Formula & Symmetry & Case & Method & Remark & Result & lab value \\
\hline
trigonal strontium ruthenium iron oxide (SrRuFeO6) & No. 149 & - & r²SCAN & - & a 5.011 Å; cell parameter along the c axis 5.424 Å & - \\
orthorhombic hafnium tin oxide (HfSnO4) & No. 47 & neutral hafnium vacancy (VHf) (site 2 of 2), 24-atom simulation cell, with respect to the elemental phases & optB86b-vdW & doubtful: it includes the strain energy of another functional's geometry & defect formation energy 18.07 eV & - \\
ZrSe2Cl2 & - & sheet & r²SCAN & - & IP 6.17 eV & - \\
Cd3Hg3SeTe5 & P1 & neutral Hg vacancy (next to 4 Te), 24-atom cell, from the pure elements & HSE06 & doubtful: it includes the strain energy of another functional's geometry & defect formation energy 2.47 eV & - \\
tetragonal praseodymium rhodium silicide (PrRh2Si2) & No. 139 & - & PBEsol+U & - & N(E) within ~0.2 eV of EF 0.464 states/eV per atom; spin polarisation near the Fermi level -1.29 %; highest spin moment of any atom 1.925 Bohr magnetons & ordered moment = 2.99 μB (polycrystal, for Pr, neutron diffraction) \\
orthorhombic barium titanium oxide (BaTiO3) & No. 20 & lithium substituting for titanium (LiTi) (site 1 of 2), substitution level 1/6 & r²SCAN & - & M_tot per cell 3 Bohr magnetons; highest spin moment of any atom 0.525 Bohr magnetons & - \\
tetragonal Au-Cu compound Au3Cu2 & No. 139 & platinum substituting for copper (PtCu), substitution level 1/10 & r²SCAN & - & substitutional energy 0.09 eV & - \\
(1 0 0)-oriented tetragonal Ti-Ni-Al compound TiNi3Al4 surface & No. 139 & thickness t = 5.8 Å & r²SCAN & - & WF 4.53 eV & - \\